Computed values

[GGA-PBEsol] HfVTi2O8 (space group P2), keeping the HfZrTi2O8 lattice (remark: doubtful): average DOS within approximately ±0.4 eV of the Fermi level = 0.263 states/eV per atom, spin polarization near the Fermi level = 93.62 %
[GGA-PBEsol] PVO4 (space group Cmmm), ε_biax = -2.4% in the (001) plane: average DOS within approximately ±0.4 eV of the Fermi level = 0.329 states/eV per atom, highest spin moment of any atom = 1.104 μB, energy relative to the unstrained structure = 16.96 meV per atom, direction-averaged in-plane stress σip (positive for tension) = -13.72 GPa; vs expt.: unstrained PVO4 (Cmcm): ordered moment = 0.8 μB (for V, 2 K, neutron powder diffraction)
[AM05] monoclinic Nb6C5 (space group C2/m), +2.4% biaxial strain in the (001) plane: average DOS within approximately ±0.4 eV of the Fermi level = 0.355 states/eV per atom
[SCAN] WTiSi4 (space group Cmme): average DOS within approximately ±0.4 eV of the Fermi level = 0.309 states/eV per atom
[PBE+D3(BJ)] SnMo2ReS8 (space group P3m1): average DOS within approximately ±0.4 eV of the Fermi level = 0.262 states/eV per atom
[GGA-PBEsol] AuAg2CuIn12 (space group Pmm2), ε_biax = -1.6% in the (100) plane: average DOS within approximately ±0.4 eV of the Fermi level = 0.340 states/eV per atom, direction-averaged in-plane stress σip (positive for tension) = -1.211 GPa
[GGA-PBEsol] FeNiO2 (space group C2/m), ε = +1% along [010], all other strain components zero (remark: doubtful: the average over energy may be far from the value at the Fermi level itself, and can even change the other way): average DOS within approximately ±0.4 eV of the Fermi level = 0.747 states/eV per atom
[LAK] TaWMo4P6 (space group Pmm2): average DOS within approximately ±0.4 eV of the Fermi level = 0.372 states/eV per atom
[GGA-PBEsol] MgCuO2 (space group P3m1), P3m1 order with 38% unlike pairs: average DOS within approximately ±0.4 eV of the Fermi level = 0.373 states/eV per atom, spin polarization near the Fermi level = -25.64 %, highest spin moment of any atom = 0.598 μB, energy per atom referenced to the P3m1-ordered phase with 25% unlike pairs = -63.38 meV per atom
[GGA-PBE] Hf3Ta2WN6 (space group P-6), +3.6% uniaxial strain along [1-100]: average DOS within approximately ±0.4 eV of the Fermi level = 0.242 states/eV per atom, energy relative to the unstrained structure = 17.28 meV per atom, σ_uniaxial (tensile > 0) = 12.88 GPa
[GGA-PBEsol] Ti2CN (space group Cmmm): average DOS within approximately ±0.4 eV of the Fermi level = 0.307 states/eV per atom
[GGA-PBE] TaWO5 (space group Pmma): average DOS within approximately ±0.4 eV of the Fermi level = 0.261 states/eV per atom
[r2SCAN meta-GGA] ditantalum carbide (space group Fd-3m) (remark: doubtful: the average over energy may be far from the value at the Fermi level itself, and can even change the other way): average DOS within approximately ±0.4 eV of the Fermi level = 0.648 states/eV per atom
[AM05] WPt6Al6 (space group Cm), -1% biaxial strain in the (001) plane: average DOS within approximately ±0.4 eV of the Fermi level = 0.409 states/eV per atom
[BLYP] V3CN2 (space group C2/m): average DOS within approximately ±0.4 eV of the Fermi level = 0.752 states/eV per atom
[GGA-PBEsol] V4GaSe8 (space group F-43m), keeping the V4GaS8 lattice: average DOS within approximately ±0.4 eV of the Fermi level = 0.635 states/eV per atom
[r2SCAN meta-GGA] CoAg2Al3 (space group P3m1), spins ferromagnetic: average DOS within approximately ±0.4 eV of the Fermi level = 0.549 states/eV per atom, highest spin moment of any atom = 0.000 μB
[r2SCAN meta-GGA] Hf3V3Al6C10 (space group P-3m1): average DOS within approximately ±0.4 eV of the Fermi level = 0.205 states/eV per atom
[DFT-LDA] YScNi2Ga10 (space group Pmmm), sheared by +3% between the [100] and [001] axes: average DOS within approximately ±0.4 eV of the Fermi level = 0.358 states/eV per atom, energy relative to the unstrained structure = 1.808 meV per atom, stress in shear = 1.403 GPa
[GGA-PBEsol] Ta2WMoAl12 (space group Pmmm), +3% shear strain between [001] and [010] (remark: doubtful): average DOS within approximately ±0.4 eV of the Fermi level = 0.374 states/eV per atom
[DFT-LDA] CoPtSi2 (space group Pm): average DOS within approximately ±0.4 eV of the Fermi level = 0.261 states/eV per atom
[r2SCAN+rVV10] Mo2Ti2S7Se (space group P3m1): average DOS within approximately ±0.4 eV of the Fermi level = 0.191 states/eV per atom
[GGA-PBEsol] Ni5Ge3 (space group C2/c), P = 10 GPa: average DOS within approximately ±0.4 eV of the Fermi level = 0.503 states/eV per atom
[GGA-PBEsol] Fe3PtNi8 (space group Pmmm), +3% (001) biaxial strain, out-of-plane dimension fixed: average DOS within approximately ±0.4 eV of the Fermi level = 0.942 states/eV per atom, spin polarization near the Fermi level = -58.20 %, highest spin moment of any atom = 2.958 μB, energy relative to the unstrained structure = 27.14 meV per atom, direction-averaged in-plane stress σip (positive for tension) = 12.41 GPa